[r²SCAN] intermetallic ErPt2Ga(10-16) slab [P6_3/mmc, #194]: work function = 3.7 eV
[r²SCAN] ZrTe2O8 [C2/c, #15]: density = 5.45 g/cm³, energy above competing phases = 27 meV/atom, cohesive energy = 4.69 eV/atom
[HSE06] Ag2BeGeSe4 [I-4, #82]: calculated least direct gap = 1.69 eV
[r2SCAN+rVV10] gallium dichloride [Pnna, #52]: magnetic moment = 0.0 μB per atom
[r2SCAN+U] copper germanate [P2_1/c, #14]: formation energy = -1.4 eV per atom
[r²SCAN] intermetallic PtHg2 [P4/mmm, #123]: density = 14.78 g/cm³, energy above competing phases = 19 meV/atom, cohesive energy = 2.31 eV/atom, states at Fermi level = 0.30 per eV per atom; vs observed: density 15.6 g/cm³ (PtHg2 type, tetragonal, calculated from lattice parameters)
[r²SCAN] intermetallic Mn6Ni5CuAl4 [R3m, #160]: largest atomic moment = 3.70 μB, magnetisation = 0.65 T, size of the spin polarisation at Fermi level = 30 %, lead of parallel spins over the best other order = -99 meV per magnetic atom
[an estimate of Ce³⁺'s light (PBEsol ΔSCF and a learned potential's force constants)] LaMg2PN4 [I-42m]: estimated Stokes shift of Ce³⁺ = 0.21 eV, estimated width of each of Ce³⁺'s two emission bands at 300 K = 188 meV
[r2SCAN+rVV10] defect chalcopyrite CdAl2Te4(110) slab (remark: may be polar): surface energy = 0.6 J/m²
[r2SCANh] PbMg15Sb8N24 [P1]: formation energy = -0.4 eV per atom
[r2SCAN+rVV10] La3ZnAlSeS6 [P63]: bulk modulus = 62 GPa
[r²SCAN] potassium molybdenum sulfide (KMo6S12) [P-1, #2]: bulk modulus = 29 GPa
[r²SCAN] cadmium indium oxide (CdIn15O24) [R-3, #148]: formation energy = -1.8 eV per atom
[r2SCAN+rVV10] platinum gallium selenide (PtGaSe3) [P-3m1, #164], (0001) surface plane: surface energy = 0.1 J/m²
[r²SCAN] tin vanadium sulfide (SnV16S24) [P-1, #2]: density = 3.82 g/cm³, cohesive energy = 4.84 eV/atom
[r²SCAN] hafnium niobium carbide (Hf2Nb5C5) [P-1, #2]: shear modulus = 126 GPa, Young's modulus = 318 GPa
[LDA] niobium ruthenium silicide (NbRuSi2) [Pnma, #62]: bulk modulus = 231 GPa
[r²SCAN] Cr2VBO6 [P2_1/c, #14]: largest atomic moment = 2.31 μB, magnetisation = 0.00 T, lead of parallel spins over the best other order = -37 meV per magnetic atom
[r²SCAN] Zn3BeAl8O16 [I-42d]: volume = 9 Å³ per atom
[r²SCAN] ordered Ga0.5Al0.5N [Cmmm, #65]: volume = 11 Å³ per atom
[DD-RSH-CAM with spin-orbit coupling] Na3H5Se4O16 [P-1, #2]: calculated band gap = 9.3 eV
[a constant relaxation time in r2SCAN with spin-orbit coupling] HfAl4C4 [P63mc], temperature: 300, doping: 20: Seebeck coefficient with 10²⁰ electrons per cm³ at 300 K from the bands alone = -198 μV/K, Seebeck coefficient with 10²⁰ holes per cm³ at 300 K from the bands alone = 241 μV/K
[DD-RSH-CAM with spin-orbit coupling] Sr2Cd2P2Se [R-3m, #166]: calculated excess of the least direct gap over the band gap by DD-RSH-CAM = 0.00 eV
[PBEsol] holmium scandium hafnium boride (Ho2ScHfB8) [P6/mmm, #191], (10-14) surface plane: surface energy = 2.5 J/m²